DFT results

Compound	Symmetry	Case	Functional	B_0 [GPa]	expt.
Cr7Al	#139	-	SevenNet-0 (machine-learned potential)	170	-
TiS2	P63/mmc	-	rev-vdW-DF2	46	TiS2 (P-3m1): bulk modulus 45.9 GPa (by x-ray diffraction under pressure)
Y2Cu4As5	I4/mmm	-	PET-OMAD-S (machine-learned potential)	95	-
ScPdLiAl	#216	using the ScNiLiAl cell parameters	HSE06	138	-
TiWCo9Cu	#160	-	SevenNet-0 (machine-learned potential)	204	-
InZrN2	#123	-	r2SCAN	199	-
ScRhPb	#62	-	MACE-MPA-0 (machine-learned potential)	78	-
TaRh2B4	#71	-	PBEsol	321	-
Rb2CdPb	#63	-	r2SCAN	13	-
CsBiTe2	R3m	-	r2SCAN	26	-
W2CoPt9	#123	-	PET-OMat-S (machine-learned potential)	238	-
SrCrO2	P4/mmm	on the lattice of SrCuO2	PBEsol	125	-
Ti5Nb4Ir	#123	using the Ti5Mo4Ir cell parameters	HSE06	211	-
MnCuSn	Pnma	-	PBEsol	104	-
SrAuZn2Ga	#107	-	r2SCAN	68	-
Lu2ZnGe2	#71	-	PBEsol	89	-